Simulation summary

MnNiGa2 in P4/mmm, on the lattice of MnPdGa2 by WC -> orbital contribution to the magnetic moment of the most magnetic element 0.029 μ_B
orthorhombic Ga₂Mg₅La in Immm by SevenNet-0 (machine-learned potential) -> formation energy from the elements -0.25 eV atom⁻¹
cubic Ga₃ZnAu₂ in Pn-3m by MACE-MPA-0 (machine-learned potential) -> lowest zone-center optical phonon frequency (negative if imaginary) 46.35 cm-1
chalcopyrite CdSnP2 in I-42d, +3% biaxial strain in the (001) plane by HSE -> out-of-plane strain normal to (001) -3.461 %
tetragonal HfTiO₄ (hafnium titanate) in I-4m2 by evGW@r²SCAN -> calculated VBM–CBM gap 5.02 eV; vs expt.: HfTiO4 (orthorhombic, Pbcn): optical gap = 3.42 eV (film, as deposited, indirect allowed transition, XPS Hf:Ti 0.48:0.52, optical absorption)
trigonal Zn₅Hg₃S₆Se₂ in P3m1, +1.6% equibiaxial strain in (0001) by r²SCAN -> strain energy 3.699 meV/atom, avg. in-plane stress (+ = tension) 1.669 GPa
ReFe5Ni in R3m by MACE-MPA-0 (machine-learned potential) -> elastic modulus C11 252.5 GPa, elastic modulus C12 127.6 GPa, elastic modulus C13 63.66 GPa, elastic modulus C33 241.2 GPa, elastic modulus C44 28.85 GPa
KBeP in P63/mmc by revTPSS -> mh* (harmonic average over directions) 0.418 m_0
monoclinic B₆As₅Sb in Pm by GGA-PBEsol (remark: without LO-TO splitting) -> highest phonon wavenumber at q = 0 (without LO–TO splitting) 724 cm-1
coesite (silicon(IV) oxide) in C2/c, +0.8% equibiaxial strain in (010) by DSH -> calculated minimum direct band gap 10.22 eV; vs expt.: unstrained SiO2 (P42/mnm): optical gap = 8.75 eV (single crystal, 290 K, optical absorption threshold)
orthorhombic Cu₄CaBaO₆ in Pmm2 by MACE-MPA-0 (machine-learned potential) -> formation energy from the elements -1.44 eV atom⁻¹
triclinic MnCuO₂ in P-1 by LDA+U -> magnetic moment 0.00 μB/atom
tetragonal AuPd₃Fe₂ in P4/mmm, spin polarization neglected by OFR2 (remark: doubtful: it includes the strain energy of another functional's geometry) -> energy difference E − E(FM start) 1077 meV per Fe atom
tetragonal SnSi₄CGe₄ in I-4m2, sheared by +6.75% between the [110] and [001] axes by HSE -> calculated VBM–CBM gap 0.00 eV
cubic VO₂ (vanadium(IV) oxide) in Pa-3 by TPSS -> magnetic moment 0.33 μB/atom
Mn3B2 in P4/mbm, at 6 GPa by PBEsol+DMFT -> calculated VBM–CBM gap 0.00 eV